Crystal & Symmetry & Case & Method & Volume per atom [Å³/atom] & experiment \\
\hline
TaIrRhZn & I4̄m2 & -0.75% uniaxial strain parallel to [001] & OFR2 & 14.5 & - \\
TiNi & P4/nmm & - & PBEsol & 13.1 & TiNi (P21/m): volume = 13.64 Å³/atom (diffraction) \\
Rb₂PoI₆ & I4/m & - & PET-MAD-S 1.6 (machine-learned potential) & 45.5 & - \\
Ga₃AlPAs₃ & Pmm2 & +0.75% uniaxial strain parallel to [010] & GFN1-xTB (tight binding) & 23.2 & - \\
IrPt₃ & Cmmm & - & LDA & 14.5 & - \\
Mg₃Cd₂HgSe₆ & P3m1 & - & LDA & 26.9 & - \\
LaTlSSe & R3m & - & PBEsol & 29.4 & - \\
PtAgCu₂ & P4mm & - & vdW-DF2 & 15.7 & - \\
Nb₂VS₃ & R32 & - & LDA & 14.2 & - \\
WPd3 & I4/mmm & -1% uniaxial strain along [110] & TM & 14.6 & - \\
SrPb₂Bi & P4/mmm & - & PBEsol & 30.6 & - \\
Ga₂Al₂PAs₃ & Pmm2 & - & PET-MAD-S 1.6 (machine-learned potential) & 22.2 & - \\